Calculated properties

When Mg2CuGeO4 (Cm, #8) ([001] axis strained uniaxially by -1.5%) is calculated with rev-vdW-DF2, the distance from Mg to its farthest first-shell neighbor is 2.164 Å and the mean transverse strain ε_trans is 0.337 %.
When Mg2TiMnO6 (P4/mmm, #123) is calculated with PBEsol (remark: not the ground state), the mass density is 3.937 g/cm3, the mean nearest-neighbor separation is 1.988 Å, the cell parameter a is 3.744 Å, the c is 7.445 Å and the average distance from the Mg site to its 12 nearest neighbors is 2.644 Å.
We ran PET-OMAD-S (machine-learned potential) on Sn (P6/mmm) and found that its average volume per atom is 26.7 Å3/atom. As measured, Sn (I41/amd) has a volume of 27.05 Å³/atom (diffraction).
When cubic rubidium hexabromostannate is calculated with PBE, the mass density is 3.839 g/cm3, the mean nearest-neighbor separation is 2.926 Å, the cell parameter a is 11.00 Å and the first-shell ⟨d⟩ at the Br site is 2.651 Å. In experiments on it, a = 10.678 Å (powder X-ray diffraction).